Calculated properties

CsCl-type RhIn [Pm-3m]
functional: PET-MAD-S 1.6 (machine-learned potential)
volume: 16 Å³ per atom
measured: volume 16.32 Å³/atom (diffraction)

Hg3SeTe2 [P3m1], uniaxial [0001] strain of -2.4%
functional: Stillinger-Weber (force field)
volume: 31 Å³ per atom

HfNbSi2O8 [P2]
functional: DFT-r2SCAN
volume: 11 Å³ per atom

SnHfO3 [R-3]
functional: rev-vdW-DF2
volume: 17 Å³ per atom

AuCu5Sn4Bi2 intermetallic [Cm], (001) in-plane biaxial strain of -1.5%
functional: DFT-r2SCAN
volume: 20 Å³ per atom

tantalum niobium carbide (TaNbC2) [C2/m], uniaxial [001] strain of +0.8%
functional: PET-OMat-S (machine-learned potential)
volume: 11 Å³ per atom

NbTaAsP [Pmm2], uniaxial [010] strain of +0.8%
functional: PET-OMAD-S (machine-learned potential)
volume: 16 Å³ per atom

PZT 50/50 [Amm2]
functional: DFT-PBEsol
volume: 14 Å³ per atom

In4TeSeS2 [P3m1], P3m1 order with 0% unlike pairs
functional: PBE+D3(BJ)
volume: 29 Å³ per atom

CABB double perovskite
functional: DFT-PBE
volume: 38 Å³ per atom

SnSiO4 [I41/amd]
functional: PW91
volume: 11 Å³ per atom

strontium calcium fluoride (Sr2CaF6) [Immm], (001) in-plane biaxial strain of +3.6%
functional: DFT-PBEsol
volume: 16 Å³ per atom

yttrium oxyorthogermanate [C2/c], (100) in-plane biaxial strain of +1.2%
functional: DFT-PBEsol
volume: 14 Å³ per atom
measured: unstrained Y2GeO5 (C2/c): volume 14.09 Å³/atom (300 K, diffraction)

lead tin selenide (Pb4SnSe5) [I4/mmm], (001) in-plane biaxial strain of +2%
functional: GFN1-xTB (tight binding)
volume: 26 Å³ per atom

titanium niobium silicide (Ti3NbSi8) [Amm2]
functional: DFT (LDA)
volume: 14 Å³ per atom

yttrium niobate [P21], (100) in-plane biaxial strain of -0.8%
functional: DFT-PBEsol
volume: 12 Å³ per atom
measured: unstrained YNbO4 (C2/c): volume 12.36 Å³/atom (diffraction)

silver hydrogen fluoride [R-3m], under an applied pressure of 8 GPa
functional: PET-MAD-S 1.6 (machine-learned potential)
volume: 10 Å³ per atom

gallium titanium tantalum oxide (GaTiTaO6) [P42nm], under an applied pressure of 5 GPa
functional: MACE-MPA-0 (machine-learned potential)
volume: 11 Å³ per atom

Ti [P6/mmm]
functional: DFT (LDA)
volume: 16 Å³ per atom
measured: Ti (P63/mmc): volume 17.66 Å³/atom (diffraction)

B2NP [P-6m2], under an applied pressure of 1 GPa
functional: PBE+D3(BJ)
volume: 13 Å³ per atom

PbGeP2 [R3m], under an applied pressure of 3 GPa
functional: rev-vdW-DF2
volume: 25 Å³ per atom

potassium sodium bismuth fluoride (K2NaBiF6) [P4/mmm]
functional: PBE+D4
volume: 20 Å³ per atom

θ-Ni2Si [P63/mmc]
functional: DFT (LDA)
volume: 10 Å³ per atom
measured: volume 10.51 Å³/atom (diffraction)

Si7C [P-43m], -3% biaxial strain in the (001) plane
functional: DFT (LDA)
volume: 16 Å³ per atom

Pt3Hg [Pm-3m], -0.8% biaxial strain in the (111) plane
functional: DFT-r2SCAN
volume: 16 Å³ per atom

Er4GdZn5 intermetallic [P4/mmm]
functional: PBE+U
volume: 22 Å³ per atom

tantalum niobium oxide (TaNbO5) [I4mm]
functional: DFT-PBE
volume: 19 Å³ per atom

hafnia [P-3m1]
functional: r²SCAN+rVV10
volume: 14 Å³ per atom
measured: HfO2 (P21/c): volume 11.53 Å³/atom (diffraction)

zirconium niobium nitride (ZrNbN2) [P4/mmm]
functional: DFT-PBEsol
volume: 11 Å³ per atom

Ge7Si5 [P3m1], +3% biaxial strain in the (10-10) plane
functional: LAK
volume: 24 Å³ per atom

HfZrSe4 [R-3m], -1% biaxial strain in the (0001) plane
functional: DFT-PBEsol
volume: 21 Å³ per atom

barium lead titanium oxide (BaPbTi2O6) [I4mm]
functional: DFT-PBEsol
volume: 13 Å³ per atom